First-principles data

| formula | space group | case | method | remark | result | measured |
|---|---|---|---|---|---|---|
| intermetallic SrCaPdGa | Amm2, #38 | - | DFT (r2SCAN) | - | EPC constant λ 0.334; electronic mean free path at room temperature 7.675 nm | - |
| Zn3CdSe2Te2 | Pm, #6 | - | DFT (r2SCAN) | without LO-TO splitting | highest optical phonon frequency at Γ 208 1/cm | - |
| SrOBr | C2/m, #12 | - | rVV10 | - | lowest Γ-point phonon frequency excluding acoustic modes (imaginary reported as negative) 58.23 1/cm | - |
| Al5N2As3 | R3m, #160 | - | PET-MAD-S 1.6 (machine-learned potential) | - | V/N 17.4 Å³/atom | - |
| intermetallic HfZrMoIr | P4mm, #99 | - | SCAN | - | N(E) within ~0.2 eV of EF 0.836 states/eV per atom; mean Fermi speed 3.338 10⁵ m/s | - |
| intermetallic Ta2CoRu5 | I4/mmm, #139 | at 6 GPa | DFT (r2SCAN) | - | volume strain εV -1.952 % | - |
| BiMg2Ba4AsSb2 | Pm, #6 | - | HSE12s+SOC | - | theoretical bandgap 0.75 eV | - |
| manganese cobalt fluoride (MnCoF6) | R-3, #148 | - | PET-OMat-S (machine-learned potential) | not the ground state; without LO-TO splitting | highest optical phonon frequency at Γ 561 1/cm | - |
| gallium aluminum nitride (Ga2AlN3) | P3m1, #156 | +1.5% uniaxial strain along [0001] | hybrid DFT (HSE06) | - | theoretical minimum vertical band gap 3.500 eV | Ga2AlN3 (alloy, P63mc): band gap = 4.09 eV (film, photoluminescence peak) |
| indium aluminum bismuth antimonide (InAl4BiSb4) | Cm, #8 | - | r2SCAN+rVV10 | doubtful: it includes the strain energy of another functional's geometry | formation energy -0.16 eV/atom | - |
| intermetallic Sr2CuSn3 | Cm, #8 | - | MACE-MPA-0 (machine-learned potential) | - | V/N 28.0 Å³/atom | - |
| intermetallic ScCu4Al | F-43m, #216 | - | DFT (PBEsol) | doubtful | electron-phonon resistivity at 300 K 34.0 μΩ cm | - |
| cobalt aluminum germanide (Co2AlGe) | P4/mmm, #123 | - | hybrid DFT (HSE06) | - | net spin moment 0.40 μ_B/atom | - |
| scandium copper silver selenide (Sc2CuAgSe4) | Cm, #8 | - | r2SCAN+rVV10 | doubtful: it includes the strain energy of another functional's geometry | formation energy -1.25 eV/atom | - |
| Mo3HfC2N2 | P-3m1, #164 | on the lattice of NbMo3C2N2 | DFT (PBEsol) | - | electron-phonon resistivity at 300 K 51.5 μΩ cm | - |
| strontium aluminum oxide (Sr2AlO4) | I4/mmm, #139 | - | DFT (PBEsol) | - | formation energy -2.75 eV/atom | - |
| SnCs2Cl2I2 | I4/mmm, #139 | +1.6% biaxial strain in the (100) plane | DFT (r2SCAN) | without LO-TO splitting | highest optical phonon frequency at Γ 112 1/cm | - |
| ruthenium copper platinum oxide (Ru2CuPtO8) | Immm, #71 | -0.5% biaxial strain in the (100) plane | r2SCAN+SOC | - | N(E) within ~0.4 eV of EF 0.586 states/eV per atom; strain energy per atom 0.579 meV per atom; average in-plane normal stress (+ tensile, − compressive) -1.662 GPa | - |
| beryllium cadmium selenide (BeCdSe2) | Pmn21, #31 | - | BLYP | - | theoretical minimum vertical band gap 1.259 eV | - |
| tetragonal InAgSe2 | - | -4.5% uniaxial strain along [110] | DFT (r2SCAN) | - | theoretical bandgap 0.42 eV | unstrained InAgSe2 (chalcopyrite, I-42d): band gap = 1.24 eV (300 K) |
| intermetallic YPdGa6 | P4/mmm, #123 | - | optPBE-vdW | doubtful | N(E) within ~0.2 eV of EF 0.309 states/eV per atom | - |
| intermetallic TaW5 | Cmmm, #65 | at 3 GPa | EAM (force field) | - | lowest Γ-point phonon frequency excluding acoustic modes (imaginary reported as negative) 123.0 1/cm | - |
| sodium lanthanum hafnium oxide (NaLaHf2O6) | R3, #146 | - | DFT (r2SCAN) | doubtful | hole conductivity effective mass (directional harmonic mean) 3.139 m_0 | - |
| GeSi5N8 | F-43m, #216 | -0.8% uniaxial strain along [111] | GAM | - | V/N 8.5 Å³/atom | - |